Simulation summary

At the r2SCAN level, Mg$_4$Cu (No. 127) shows a magnetic moment of 0.0 μ_B/atom.
At the rev-vdW-DF2 level, Ta2Te3 (C2/m) shows an average volume per atom of 26 Å3/atom. As measured, it has a volume of 25.83 Å³/atom (diffraction).
According to r2SCAN+rVV10, Pr$_3$Si$_2$O$_7$Cl$_3$ (No. 4) (remark: 4f moments left out) has a magnetic moment of 0.0 μ_B/atom.
At the r2SCAN+rVV10 level, Na$_6$Ca$_3$U$_2$O$_{12}$ (No. 5) shows a formation energy per atom of -2.8 eV atom⁻¹.
According to r2SCAN, the (201) surface of Au3Zn (Cmce) (remark: on (201), O next to Zn, H to Au) has an energy barrier for H$_2$O dissociation from the molecularly adsorbed state (r²SCAN) of 1.26 eV, an E$_a$(H$_2$O(g) dissociative adsorption, r2SCAN) of 0.73 eV and a r2SCAN TS energy for H$_2$O dissociation relative to the gas-phase molecule and clean surface of 0.728 eV.
At the r2SCAN level, AgZn$_2$GaS$_4$ (No. 82) shows a magnetic moment of 0.0 μ_B/atom.
At the r2SCAN+U+rVV10 level, MnTiSe$_4$ (No. 10) shows a D$_{calc}$ of 5.26 g/cm^3, a formation energy ΔE$_{cp}$ relative to the most competing phases of 75 meV/atom and a density of states at the Fermi level of 0.40 per eV per atom.
At the r2SCAN+rVV10 level, a neutral O vacancy in Bi5Ru2O12 (C2/m) shows a change in net magnetic moment per vacancy of 1.19 μ_B.
According to r2SCAN, CaAg (No. 63) has a calculated band gap E$_g$ of 0.0 eV.
At the r2SCAN level, Li$_2$Ni$_3$AlO$_6$ (No. 5) shows a modulus of rigidity of 99 GPa and an elastic modulus of 248 GPa.
At the r2SCAN+rVV10 level, KLiO (No. 129) shows a modulus of rigidity of 31 GPa and an elastic modulus of 78 GPa.
According to HSE06, Zn₄KSb₃O₁₂ (R3, No. 146) has a calculated E$_g$ (direct) of 3.89 eV.
According to r2SCAN+rVV10, VWAsP (Pmn21) has a D$_{calc}$ of 9.53 g/cm^3, a formation energy ΔE$_{cp}$ relative to the most competing phases of 56 meV/atom, an E$_{coh}$ of 5.48 eV atom⁻¹ and a density of states at the Fermi level of 0.46 per eV per atom.
At the r2SCAN level, Cu in dilute solid solution in Nb$_2$B$_3$ (No. 63) shows an E$_{sol}$(Cu) of 1.09 eV, a solution energy of Cu referenced to its chemical potential at saturation of 1.09 eV, a ΔV$_{rel}$(Cu) of 7.7 Å³ and an excess of the dissolution enthalpy at saturation over its element-referenced value of 0.00 eV.
According to r2SCAN+rVV10, ZnMnIn4S8 (Cm) has an exfoliation energy (E$_{exf}$) of 21.56 meV/Å^2.
At the a search for surface states (r2SCAN) level, Dy2TeS2 (Immm) (remark: may differ on a face or cut of like energy; 4f levels left out) shows a calculated energy depth to which empty surface states extend into the bandgap of 0.00 eV, a calculated energy by which filled surface states extend into the bandgap of 0.00 eV and a calculated energy range of the band gap covered by surface states of 0.00 eV.